Task: estimate the MACE-MPA-0 (machine-learned potential) result for CeLaZn4 (space group Imm2) (-1.5% biaxial strain in the (001) plane).
Answer: volume 22 Å³ per atom

Q: What does DFT (PBE) give for rutile MoO2 (space group P42/mnm) (+1.2% uniaxial strain along [001])?
A: The volume is 12 Å³ per atom.
As measured, unstrained MoO2 (P42/mnm) has a volume of 11.02 Å³/atom (diffraction).

Q: What does PBE+D3(BJ) give for W3MoSe2Te6 (space group No. 6) ((001) biaxial strain, ε = +0.5%)?
A: The volume is 24 Å³ per atom.

Q: What does CHGNet 0.3.0 (machine-learned potential) give for Mg3Cd (space group Pm-3m) (+2.4% uniaxial strain along [001])?
A: The volume is 22 Å³ per atom.

Q: What does DFT-LDA give for TaPbSe2 (space group No. 187) (uniaxial strain ε = -2% along [11-20])?
A: The volume is 23 Å³ per atom.
Experiment gives unstrained TaPbSe2 (P-6m2) a volume of 23.96 Å³/atom (diffraction).

Q: What does revPBE give for galena (PbS) (space group Fm-3m) (+2.4% uniaxial strain along [001])?
A: The volume is 28 Å³ per atom.
Measurements on unstrained PbS (Fm-3m) find a volume of 26.06 Å³/atom (250 K, diffraction).

Q: What does DFT (PBE) give for RuCoSi4 (space group No. 166)?
A: The volume is 14 Å³ per atom.

Task: estimate the DFT (PBE) result for SnGe2Si (space group No. 8) (uniaxial strain ε = -3% along [100]).
Answer: volume 25 Å³ per atom

Task: estimate the DFT (PBE) result for hexagonal Y2O3 (space group No. 164) ((11-20) biaxial strain, ε = +1%).
Answer: volume 14 Å³ per atom
Measurements on unstrained Y2O3 (Ia-3) find a volume of 14.89 Å³/atom (diffraction).

Task: estimate the DFT (PBEsol) result for InGa2Sb2As (space group No. 156).
Answer: volume 29 Å³ per atom

Task: estimate the DFT (PBE) result for K2SnTe3 (space group No. 64) ((010) biaxial strain, ε = -1.5%).
Answer: volume 37 Å³ per atom
When unstrained K2SnTe3 (Cmce) is measured, the volume is 36.01 Å³/atom (170 K, diffraction).

Task: estimate the DFT (PBE) result for Si2GeSn (space group No. 115) (uniaxial strain ε = +0.8% along [110]).
Answer: volume 25 Å³ per atom

Task: estimate the DFT (PBE) result for InGaBi2 (space group No. 123).
Answer: volume 28 Å³ per atom

Q: What does DFT (PBE) give for Ta4VC5 (space group C2/m) (at 3 GPa)?
A: The volume is 11 Å³ per atom.

Task: estimate the PET-MAD-S 1.6 (machine-learned potential) result for Zr2Ta (space group No. 156).
Answer: volume 21 Å³ per atom

Q: What does DFT (PBEsol) give for Ti3Ta3C4Si2 (space group No. 156)?
A: The volume is 12 Å³ per atom.

Task: estimate the PBE+U result for SrV2Nb2O9 (space group No. 41).
Answer: volume 15 Å³ per atom

Task: estimate the PET-OMat-S (machine-learned potential) result for MnAs (space group No. 62).
Answer: volume 14 Å³ per atom

Task: estimate the PBE+D3(BJ) result for kesterite Ag2ZnGeS4 (space group No. 82).
Answer: volume 21 Å³ per atom

Task: estimate the DFT (PBEsol) result for PtTa4C4Sn (space group No. 156) (at 3 gigapascals).
Answer: volume 15 Å³ per atom

Task: estimate the DFT (PBEsol) result for Pb2SnS2Se (space group No. 107) (uniaxial strain ε = +1% along [100]).
Answer: volume 26 Å³ per atom

Task: estimate the r2SCAN meta-GGA result for Na4FeO3 (space group Cc) (+1% uniaxial strain along [001]).
Answer: volume 15 Å³ per atom
As measured, unstrained Na4FeO3 (Cc) has a volume of 14.99 Å³/atom (diffraction).

Task: estimate the DFT (PBE) result for NaScFe2O4 (space group No. 123).
Answer: volume 11 Å³ per atom

Task: estimate the WC result for TaMo (space group No. 65).
Answer: volume 16 Å³ per atom